First-principles data

We ran rVV10 on HfZr2Se3Te3 [P3m1] and found that its V/N is 28.5 A^3/atom.
We ran MACE-MPA-0 (machine-learned potential) on Sr2Au2CoO2S2 [I4/mmm] and found that its V/N is 17.2 A^3/atom.
We ran r2SCAN0 on Ag2HgSnS3Se [Cm] and found that its V/N is 25.3 A^3/atom.
When ScV3O6 [R3] is calculated with r²SCAN, the V/N is 10.4 A^3/atom.
We ran r²SCAN on Zn5NiO6 [C2/m] and found that its V/N is 9.6 A^3/atom.
We ran r²SCAN on Pt2B3 [P63/mmc] and found that its V/N is 10.8 A^3/atom.
When HgO [P3221] is calculated with BLYP+D3, the V/N is 16.6 A^3/atom. As measured, HgO (Imm2) has a volume of 16.13 Å³/atom (diffraction).
When RuGe2 [I4/mcm] is calculated with HSE06, the V/N is 15.3 A^3/atom.
We ran HSE03 on Cu2Au2Ag [C2/c] (+1.5% isotropic strain within the (001) plane) and found that its V/N is 15.7 A^3/atom.
When Rb2HfCl2I4 [C2/m] is calculated with vdW-DF-cx, the V/N is 37.0 A^3/atom.
We ran optB88-vdW on BaMg2PtAu [I4mm] and found that its V/N is 24.4 A^3/atom.
We ran rVV10 on In2Te5 [C2/m] (uniaxial strain ε = +0.75% along [010]) and found that its V/N is 35.6 A^3/atom. In the lab, unstrained In2Te5 (C2/c) shows a volume of 35.19 Å³/atom (diffraction).